FeTaTe2 [P21/c]; r2SCAN+rVV10; atomic volume: 23.5 A^3/atom
tetragonal Zr3TiO8(105) slab [I-42m, tetragonal]; r²SCAN; specific surface energy: 1.44 J/m²
orthorhombic Hf5Co2Te2 [Cmcm, orthorhombic]; r2SCAN+rVV10; formation enthalpy: -0.54 eV per atom
α-SnTe; HSE06; calculated E_g (direct): 0.34 eV; calculated electronic band gap E_g with SOC included: 0.18 eV; vs measured: SnTe (Fm-3m): band gap = 0.3 eV (0 K); SnTe (rock salt): band gap = 0.18 eV (300 K, direct)
La3GaO6 [Cmc21], interstitial Fe; r2SCAN, against HSE06's band edges; donor ionisation energy (E_C − E_D): 1.86 eV; acceptor charge transition level referenced to the VBM: 3.62 eV; ionization energy of the deepest defect level, measured from the nearer band edge: 2.22 eV
trigonal K3GaV2O8 [P-3m1, trigonal]; r2SCAN+rVV10; shear modulus of elasticity: 40 GPa; Young modulus: 99 GPa
Ba8LaCr7F40 [P1], gap: own, wavelength: 589, thickness: 500; r2SCAN+U with independent particles and r2SCAN+U's gap; linear absorption coefficient at a wavelength of 589 nm: 0.00 per μm; maximum theoretical power conversion efficiency (PCE) of a solar absorber layer 500 nm thick: 0.0 %; electronic contribution to the relative permittivity at the independent-particle level: 2.62; reciprocal dispersive power: 51.4
triclinic Bi14MoO24 [P1, triclinic]; r²SCAN; low-frequency dielectric constant: 25.9
triclinic Sr23Ni24VO72 [P1, triclinic]; r2SCAN+U; atomic volume: 12.1 A^3/atom
beta-CrPO4 [Cmcm]; r2SCAN+U+rVV10; atomic volume: 10.2 A^3/atom; vs measured: CrPO4 (Imma): volume = 11.74 Å³/atom (diffraction)
monoclinic Ag2HgSnTe3S [Cm, monoclinic]; r²SCAN; magnetic moment per atom: 0.00 μB per atom
monoclinic V12O29 [C2/m, monoclinic], neutral O vacancy defect; r²SCAN; vacancy-induced change in total magnetic moment: 2.1 μB
Bi24PdSb7S48 [P1]; r2SCAN+rVV10; ρ: 5.99 g/cm³; decomposition energy ΔE_d (compound minus competing phases): 51 meV/atom; cohesive energy (E_coh): 3.28 eV per atom
orthorhombic TiPd2Cu [Pmmn, orthorhombic]; r²SCAN; calculated E_g: 0.00 eV
orthorhombic Ba3ZnAl4(100) slab [Pmmn, orthorhombic]; r²SCAN; work function φ: 2.82 eV
SrMgF4 [Cmc21]; r²SCAN; ρ: 3.92 g/cm³; decomposition energy ΔE_d (compound minus competing phases): 18 meV/atom; cohesive energy (E_coh): 5.19 eV per atom; vs measured: SrMgF4 (Cmcm): density = 3.9 g/cm³ (X-ray density, X-ray powder diffraction)